Calculated properties

Within HSE06, Ca2CdO6Te (space group P21/c) is found to have a calculated band gap of 3.77 eV. Experiment gives Ca2CdO6Te (P21/c) a band gap of 3.9 eV (powder, diffuse reflectance).
AlCu3Ti2 (space group P63/mmc) (NSP calculation) was studied in r²SCAN, where its formation energy per atom equals -0.21 eV per atom.